Simulation summary

- Ba3ErMn2O9 (space group P63/mmc): r2SCAN (remark: 4f moments left out) highest magnetic moment on any atom 2.20 Bohr magnetons, μ0M 0.28 T, absolute DOS spin polarization at EF 100 %, energy of the lowest non-ferromagnetic order relative to the ferromagnetic state 4 meV per magnetic atom
- VPtO4 (space group I41md, no. 109): r2SCAN+U highest magnetic moment on any atom 0.88 Bohr magnetons, μ0M 0.00 T, energy of the lowest non-ferromagnetic order relative to the ferromagnetic state -4 meV per magnetic atom
- MoVFeO7 (space group P-1, no. 2): r2SCAN+U highest magnetic moment on any atom 4.01 Bohr magnetons, μ0M 0.00 T, energy of the lowest non-ferromagnetic order relative to the ferromagnetic state -5 meV per magnetic atom [observed: ordered moment 4 μB (for Fe, at 4 K, by neutron diffraction)]
- KCrF3 (space group I4/mcm): r2SCAN+U highest magnetic moment on any atom 3.10 Bohr magnetons, μ0M 0.00 T, energy of the lowest non-ferromagnetic order relative to the ferromagnetic state -4 meV per magnetic atom [observed: KCrF3 (C2/m): ordered moment 3.34 μB (for Cr, at 10 K, by neutron diffraction, on a polycrystal)]
- IrMn3Hf2 (space group R-3m, no. 166): r2SCAN (remark: the magnetic order is undecided) highest magnetic moment on any atom 3.09 Bohr magnetons, μ0M 0.00 T, absolute DOS spin polarization at EF 0.00 %, energy of the lowest non-ferromagnetic order relative to the ferromagnetic state -54 meV per magnetic atom
- Fe5Cu2Li5O12 (space group C2, no. 5): r2SCAN highest magnetic moment on any atom 3.86 Bohr magnetons, μ0M 0.16 T, energy of the lowest non-ferromagnetic order relative to the ferromagnetic state -84 meV per magnetic atom
- Cr3GeN (space group P-421m, no. 113): PBEsol (remark: the magnetic order is undecided) highest magnetic moment on any atom 0.40 Bohr magnetons, μ0M 0.10 T, absolute DOS spin polarization at EF 15 %
- CoOF (space group P21): r2SCAN+U highest magnetic moment on any atom 2.86 Bohr magnetons, μ0M 0.00 T